Computed values

HSE06 predicts that Pb2SeTe (P4/nmm) has a V/N of 32 Å3/atom. r²SCAN gives Sc2AuAg3 intermetallic (P4mm) a V/N of 18 Å3/atom. rev-vdW-DF2 gives rhombohedral tungsten disulfide a V/N of 18 Å3/atom. Experimentally, it has a volume of 17.74 Å³/atom (diffraction). rVV10 gives TiZr3SSe7 (P3m1) (+0.5% biaxial strain in the (0001) plane) a strain energy Es of 0.439 meV atom⁻¹ and a mean in-plane stress σ∥ (positive = tensile) of 0.600 GPa. PET-OMat-S (machine-learned potential) gives Pd2Zn3 intermetallic (P-3m1) a stiffness matrix element C44 of 16.16 GPa, a ν (Hill average) of 0.376, a longitudinal acoustic velocity (polycrystalline average) of 4.120 km/s, an aggregate shear-wave velocity VS of 1.839 km/s and a Debye temperature from elastic constants of 242.5 K. vdW-DF-C09 predicts that Hg2Zn3SSe4 (R3m) (remark: doubtful: the gap is so narrow that the bands may be crossed or inverted) has a calculated direct gap Eg,dir of 0.106 eV. BLYP gives Na2PdClBr3 (Amm2) a V/N of 30 Å3/atom. r2SCAN+SOC predicts that FrBiF6 (francium bismuth fluoride) (R-3) (remark: doubtful) has a direction-averaged hole mass mh (harmonic mean) of 3.175 m0. r²SCAN gives LiInO2 (lithium indium oxide) (R3m) a CBM effective mass of 0.36 m0. MACE-MPA-0 (machine-learned potential) gives Li2TaBiO6 (lithium tantalum bismuth oxide) (R3) (+0.5% (0001) biaxial strain) a strain energy Es of 0.337 meV atom⁻¹ and a mean in-plane stress σ∥ (positive = tensile) of 0.911 GPa. r2SCAN+rVV10 predicts that YLu3S8 (yttrium lutetium sulfide) (P1) has a ΔEf of -2.0 eV per atom. HSE06 gives scheelite-type lutetium orthovanadate (external pressure of 10 GPa) a volume change of -5.389 %. r²SCAN gives ZrNiCuAl intermetallic (P-3m1) a V/N of 15 Å3/atom. r2SCAN+D3(BJ) gives CdZn3S4 (cadmium zinc sulfide) (Amm2) a V/N of 21 Å3/atom. LDA predicts that cubic perovskite barium metasilicate has a lowest zone-centre optic mode frequency (negative when imaginary) of 182.3 1/cm, an average electronic part of the relative permittivity of 4.567, a n∞ (orientational average) of 2.137 and a birefringence n∥ − n⊥ relative to the optic axis of 0.000. In the lab, BaSiO3 (P212121) shows a refractive index of 1.67. r²SCAN gives BaSrCdSb2 (barium strontium cadmium antimonide) (Cmc2_1) a crystal density of 5.390 g cm⁻³, a ⟨dNN⟩ of 3.114 Å, an a of 4.850 Å, a cell parameter along the b axis of 18.69 Å, a lattice constant c of 7.897 Å and an average nearest-neighbor distance at the 4-coordinate Cd site of 2.962 Å.